Computed values

With HSE, we obtain for ordered Cd0.5Zn0.5S (I-42d, tetragonal) a calculated E_g of 2.60 eV.

Calculations on beta-GaSe (P63/mmc) (+1.5% uniaxial strain along [1-100], other dimensions held) with HSE06+D3 yield a calculated E_g of 1.79 eV. In experiments on unstrained GaSe (P63/mmc), the band gap is 2.0 eV.

With HSE, we obtain for Zn3Al (C2/m, monoclinic) (ε_biax = -1% in the (010) plane) a calculated E_g of 0.00 eV.

With r²SCAN, we obtain for LiK2AgO2 (I4/mmm, tetragonal) a calculated E_g of 2.12 eV.

With N12, we obtain for CsRb2KH4 (P4/mmm, tetragonal) ((001) biaxial strain, ε_∥ = -4.5%, ε_⊥ = 0) a calculated E_g of 2.19 eV.

Calculations on BeMgCd2Se4 (P-42m) with HSE yield a calculated E_g of 2.48 eV.

Calculations on zinc-blende ZnS (F-43m) with DD-RSH-CAM yield a calculated E_g of 4.04 eV. Experimentally, it has a band gap of 3.6 eV (sphalerite, at Γ).

With HSE12s, we obtain for CaIrGe2 (R-3m) (on the lattice of SrIrGe2) a calculated E_g of 0.00 eV.

Calculations on Au2Al (I4/mcm, tetragonal) with GGA-PBEsol yield a calculated E_g of 0.00 eV. Experimentally, Au2Al (phase not stated) has a band gap of 0 eV (metallic, no gap).

With TM, we obtain for Zr2S3Te (P3m1) (+1% biaxial strain in the (0001) plane, other dimensions held) a calculated E_g of 0.00 eV.

Calculations on Cs3F2Br (P-3m1) (-1.5% biaxial strain in the (10-10) plane) with HSE12+SOC yield a calculated E_g of 5.71 eV.

With HISS+SOC, we obtain for Cd3Hg2S4Te (R3m, rhombohedral) a calculated E_g of 0.00 eV.